Simulation summary

Within r²SCAN+rVV10, Pb2GeBr6 (#166) is found to have a volume of 33.0 Å3/atom. Y8Pd (P-62m) (-2.4% biaxial strain in the (0001) plane, other dimensions held) was studied in MACE-MPA-0 (machine-learned potential), where its total energy per atom referenced to zero strain equals 12.06 meV per atom and its avg. in-plane stress (+ = tension) equals -2.776 GPa. cinnabar-type HgO (+1.5% biaxial strain parallel to (10-10), zero out-of-plane strain) was studied in r²SCAN+D4 (remark: doubtful), where its reciprocal of the direction-averaged inverse hole effective mass equals 2.000 m₀. SiBiTe3 (#148) was studied in LDA (remark: doubtful: it includes the strain energy of another functional's geometry), where its E_f equals -0.13 eV atom⁻¹. Ta2CSeTe (#156) was studied in r²SCAN+rVV10, where its near-Fermi-level density of states (DOS, window half-width ≈ 0.2 eV) equals 0.189 states/eV per atom. BaFeRhO6 (#149) (under 1.5 GPa pressure) was studied in LDA, where its near-Fermi-level density of states (DOS, window half-width ≈ 0.2 eV) equals 0.322 states/eV per atom, its near-EF spin polarization equals 25.45 % and its maximum atom-resolved spin moment equals 1.636 Bohr magnetons. Nb2AgCo3 (#166) was studied in r2SCAN, where its volume equals 13.6 Å3/atom. Within r²SCAN+rVV10, NbSn2S3Se3 (#146) (under 4 GPa pressure) (remark: doubtful: the average over energy may be far from the value at the Fermi level itself, and can even change the other way) is found to have a near-Fermi-level density of states (DOS, window half-width ≈ 0.2 eV) of 0.222 states/eV per atom. Within WC, NaPbRhH6 (#216) is found to have an E_f of -0.21 eV atom⁻¹. CoSe (#87) was studied in HSE12, where its near-Fermi-level density of states (DOS, window half-width ≈ 0.2 eV) equals 0.626 states/eV per atom. Within r2SCAN, Ag2Cu4Ni3Sn3 (#156) (remark: doubtful: it includes the strain energy of another functional's geometry) is found to have an E_f of 0.04 eV atom⁻¹. Zr4InSiC2 (P-6m2) was studied in SevenNet-l3i5 (machine-learned potential), where its B0 equals 134 GPa. Within r2SCAN, ordered GaAs0.2Sb0.8 (#82) (remark: doubtful: two programs disagree under PBEsol) is found to have a volumetric mass density of 5.496 g cm⁻³. NaNCO (#160) (+1.2% isotropic strain within the (0001) plane) was studied in PBEsol, where its reciprocal of the direction-averaged inverse hole effective mass equals 2.495 m₀, its total energy per atom referenced to zero strain equals 0.251 meV per atom and its avg. in-plane stress (+ = tension) equals 0.444 GPa. Within OFR2, Fe5Si (#12) (ferromagnetic order) is found to have an E_f of -0.16 eV atom⁻¹. KLiAuAs (R3m) (on the lattice of KLiTlAs) was studied in HSE06, where its near-Fermi-level density of states (DOS, window half-width ≈ 0.2 eV) equals 0.143 states/eV per atom. Within PBEsol, LiLu2OsO6 (P21/c) is found to have a magnetization M of 0.30 μB per atom. Within r²SCAN0, LaTlInSbSe4 (P2/m) is found to have a calculated E_gap of 1.17 eV. Within HSE06, Sr2Ca2Mg2P2BiSb (Cm) is found to have a calculated E_gap of 1.29 eV. Within rev-vdW-DF2, Hf3NbO8 (P-4m2) (-1.5% biaxial strain in the (001) plane) (remark: doubtful: the average over energy may be far from the value at the Fermi level itself, and can even change the other way) is found to have a near-Fermi-level density of states (DOS, window half-width ≈ 0.4 eV) of 0.320 states/eV per atom. CaAuIn (Pnma) (at 2 GPa) was studied in r2SCAN, where its unit-cell edge length a equals 7.292 Å, its b lattice parameter equals 4.586 Å, its length of lattice vector c equals 8.351 Å, its volumetric mass density equals 8.369 g cm⁻³, its mean nearest-neighbor separation equals 2.880 Å and its distance from indium to the closest atom in its first coordination shell equals 2.769 Å. In experiments on CaAuIn (Pnma), a = 7.382, b = 4.594, c = 8.394 Å (diffraction, on the paper's own axes). Within TPSS, Tl3AsSe3 (#160) (ε = +2.25% along [1-100], all other strain components zero) is found to have a total energy per atom referenced to zero strain of 0.992 meV per atom and a uniaxial stress (tension positive) of 0.503 GPa. Within PBEsol, ordered MnAl0.5Ga0.5 (#123) is found to have a near-Fermi-level density of states (DOS, window half-width ≈ 0.2 eV) of 0.527 states/eV per atom, a mean magnitude of the group velocity on the Fermi surface of 4.489 10⁵ m/s, a near-EF spin polarization of -32.37 %, a VRH shear modulus G of 83.39 GPa, a VRH Young's modulus of 210.9 GPa and a single-crystal elastic constant C11 of 240.6 GPa. BaCu2O3 (#65) (+1% biaxial strain parallel to (001), zero out-of-plane strain) was studied in r2SCAN, where its near-Fermi-level density of states (DOS, window half-width ≈ 0.2 eV) equals 0.300 states/eV per atom, its total energy per atom referenced to zero strain equals 2.888 meV per atom and its avg. in-plane stress (+ = tension) equals 3.442 GPa.